crystal, symmetry, case, experimental value, theory, remark, result
monoclinic Hg₂SeTe, P2, -, -, SevenNet-l3i5 (machine-learned potential), -, cell volume per atom 31.6 Å³/atom
trigonal In₃P₂As, P3m1, +2% isotropic strain within the (0001) plane, -, PBE+D3, -, cell volume per atom 27.7 Å³/atom
ZnAl2SiO6, I4/m, -, -, DFT (LDA), -, ΔEf -2.28 eV/atom
cubic TiGeO₄, F4̄3m, at 6 gigapascals, -, DFT-PBEsol, -, calculated band gap Eg 4.68 eV
Pb8STe7, Pmmm, -, -, DFT-PBEsol, -, cell length a 4.506 Å; b-axis length 9.017 Å; lattice parameter c 12.78 Å; density 8.262 g/cm³; avg. NN distance rNN 3.143 Å
half-Heusler MgAuSn, -, -, -, PET-OMat-S (machine-learned potential), -, ΔEf -0.44 eV/atom
Ta2WCN2, Pm, -1.2% biaxial strain in the (010) plane, -, DFT-PBE, -, cell length a 5.125 Å; b-axis length 2.914 Å; lattice parameter c 5.189 Å; density 14.42 g/cm³; avg. NN distance rNN 2.073 Å; minimum distance from N to its nearest neighbors 2.026 Å
trigonal ZnSiN₂, P3m1, -, -, PET-OMat-S (machine-learned potential), -, frequency of the lowest Γ-point optical mode (negative values denote imaginary frequencies) 165.6 1/cm
Mg6ZnO7, R-3m, "+2% uniaxial strain along [11-20], other dimensions held", -, MACE-MPA-0 (machine-learned potential), -, strain energy per atom 3.537 meV atom⁻¹; axial stress under uniaxial loading (tensile positive) 5.716 GPa
rock-salt InN, -, -, "InN (phase not stated): band gap = 0.7 eV (298 K, low doping, approximate)", DFT (r2SCAN), -, calculated band gap Eg 0.45 eV
cristobalite-like BAsO₄, -, "ε_[110] = +1%, uniaxial", -, PBE0@PBE, -, calculated band gap Eg 7.08 eV
trigonal W₄Se₃Te₅, P3m1, "+1.6% equibiaxial strain in (0001), other strain components zero", -, DFT-PBE, -, directional harmonic mean hole mass ⟨1/mh*⟩⁻¹ 1.200 m₀
In3GaTe2Se2, P3m1, +0.5% biaxial strain in the (0001) plane, -, PET-OMAD-S+D3(BJ) (machine-learned potential), -, cell volume per atom 29.1 Å³/atom
Ruddlesden–Popper Sr₃Ru₂O₇, I4/mmm, -, "a = 3.89, c = 20.552 Å (diffraction)", DFT-PBE, -, cell length a 3.972 Å; lattice parameter c 20.47 Å; density 5.934 g/cm³; avg. NN distance rNN 2.138 Å; minimum distance from Sr to its nearest neighbors 2.460 Å; longest Sr–neighbour distance in the first coordination sphere 2.819 Å
ZrAsBr, -, "two-dimensional crystal, uniaxial strain of -1.2% in the sheet plane, transverse to the shortest primitive vector", -, PBE0@PBE, doubtful, electron affinity χ 2.79 eV
Al5P3As2, I-4m2, -0.75% biaxial strain in the (110) plane, -, DFT (r2SCAN), -, cell volume per atom 21.3 Å³/atom